Within PBEsol, SrCu2GeSi (I4mm) (remark: without LO-TO splitting) is found to have a maximum zone-center phonon frequency (no LO-TO splitting) of 298 cm^-1.

Within r2SCAN+D3(BJ), Hf2GeS4Se2 (Cm) (remark: without LO-TO splitting) is found to have a maximum zone-center phonon frequency (no LO-TO splitting) of 360 cm^-1.

CoPtF6 (R-3) (+1.6% biaxial strain in (10-10), no Poisson relaxation) was studied in SevenNet-l3i5 (machine-learned potential) (remark: without LO-TO splitting), where its maximum zone-center phonon frequency (no LO-TO splitting) equals 570 cm^-1.

Within HSE06, RbNa2Sc3Te6 (Cm) (remark: without LO-TO splitting) is found to have a maximum zone-center phonon frequency (no LO-TO splitting) of 256 cm^-1.

tetrachlorostannane (I-42m) was studied in HSE06+D3 (remark: without LO-TO splitting), where its maximum zone-center phonon frequency (no LO-TO splitting) equals 390 cm^-1.

Within PBEsol, beta-CuCNS (P63mc) (+1% (10-10) biaxial strain) (remark: without LO-TO splitting) is found to have a maximum zone-center phonon frequency (no LO-TO splitting) of 2155 cm^-1. Measurements on unstrained CuCNS (3-layer polytype, R3m) find a highest zone-centre phonon of 2173 cm⁻¹ (powder, Raman).

Hf2Nb3Pt (R-3m) was studied in HSEsol (remark: without LO-TO splitting), where its maximum zone-center phonon frequency (no LO-TO splitting) equals 300 cm^-1.

AlIn6GaN8 (P3m1) was studied in PET-OMAD-S (machine-learned potential) (remark: without LO-TO splitting), where its maximum zone-center phonon frequency (no LO-TO splitting) equals 727 cm^-1.